MoWTa (#42), ε_[100] = +3%, uniaxial | DFT (PBE) | volume per atom: 16.8 A^3/atom
Ti2S3Se (Cm) | DFT (LDA) | volume per atom: 18.4 A^3/atom
tetragonal rutile tin dioxide, ε_biax = -0.8% in the (001) plane | PET-MAD-S 1.6 (machine-learned potential) | volume per atom: 12.0 A^3/atom [experiment: unstrained SnO2 (P42/mnm): volume 11.91 Å³/atom (diffraction)]
cubic rhenium trioxide (#221), at a pressure of 5 GPa | DFT (PBEsol) | volume per atom: 13.1 A^3/atom [experiment: ReO3 (Pm-3m) at ambient pressure: volume 13.02 Å³/atom (diffraction)]
SnGe5Si2 (#160), ε_biax = -1.5% in the (0001) plane | PET-OMAD-S (machine-learned potential) | volume per atom: 22.8 A^3/atom
trigonal selenium (#154), at a pressure of 6 GPa | PBE+D3(BJ) | volume per atom: 21.1 A^3/atom [experiment: Se (P3121) at ambient pressure: volume 27.26 Å³/atom (diffraction)]
SnSi5C6 (C2), +2.4% biaxial strain in the (100) plane | SevenNet-0 (machine-learned potential) | volume per atom: 11.8 A^3/atom
Zn3HgS3Se (#156) | MACE-MPA-0 (machine-learned potential) | volume per atom: 22.7 A^3/atom
TiFeLaPbO6 (#216) | DFT (PBEsol) (remark: doubtful) | volume per atom: 11.3 A^3/atom
GaIn2N3 (#44) | DFT (r2SCAN) | volume per atom: 14.1 A^3/atom
MgSe2 (#194) | PET-OMAD-S (machine-learned potential) | volume per atom: 24.4 A^3/atom
niobium pentoxide (#55) | SevenNet-l3i5 (machine-learned potential) (remark: doubtful: it relaxed to a cell whose proportions differ from the given one's by over 8%) | volume per atom: 18.6 A^3/atom [experiment: Nb2O5 (C2/c): volume 11.91 Å³/atom (diffraction)]
AlSc2N3 (#71), ε_biax = +1.5% in the (001) plane | DFT (LDA) | volume per atom: 10.3 A^3/atom
Ag3Li3PAs (#156), at a pressure of 5 GPa | MACE-MPA-0 (machine-learned potential) | volume per atom: 15.9 A^3/atom
Al6Co2Pt (#123), at a pressure of 8 GPa | EAM (force field) (remark: doubtful: it relaxed to a cell whose proportions differ from the given one's by over 8%) | volume per atom: 15.7 A^3/atom
AuCoAs (P-62m), at 5 GPa | DFT (PBEsol) | volume per atom: 14.5 A^3/atom